Computed values

PET-MAD-S 1.6 (machine-learned potential) predicts that cubic Ca-Pd compound CaPd in Pm-3m, #221 (constrained to the CaCd lattice) has a vL (polycrystal) of 2.707 km s⁻¹, a speed of sound (shear waves, polycrystal) of 1.635 km s⁻¹ and a ΘD (elastic) of 177.9 K.
rev-vdW-DF2 gives rhombohedral Ca-Ga compound CaGa₂ in R-3m, #166 a calculated Eg of 0.0 eV.
DFT-PBEsol gives rhombohedral sodium tantalum nitride (NaTaN₂) in R-3m, #166 a calculated Eg of 1.3 eV.
DFT (LDA) predicts that tetragonal strontium calcium telluride (SrCaTe₂) in P4/mmm, #123 has a bulk modulus B0 of 41 GPa.
DFT-PBEsol gives ScAl2N3 in P3m1 (+2% uniaxial strain along [0001]) an average electron effective mass of 1.21 m0.
GW (G0W0 from PBE) gives trigonal AlBNP in P3m1, #156 a calculated minimum direct energy gap of 2.366 eV.
DFT-PBEsol gives delta-Al₃Ni₂ (pressure: 6 GPa) an a-axis length of 3.945 Å, a c lattice constant of 4.813 Å, a density of 5.077 g/cm³, a mean distance to the closest neighbouring atom of 2.391 Å, a shortest Ni–X distance (X in the first shell) of 2.384 Å and a distance from nickel to the furthest atom in its first coordination sphere of 2.677 Å. In the lab, Al3Ni2 (hexagonal, P-3m1) at ambient pressure shows a = 4.028, c = 4.891 Å and a density of 4.76 g/cm³.
optB88-vdW predicts that C15 CaAl₂ has a mean atomic volume of 21 A^3/atom. In the lab, it shows a volume of 21.49 Å³/atom (diffraction).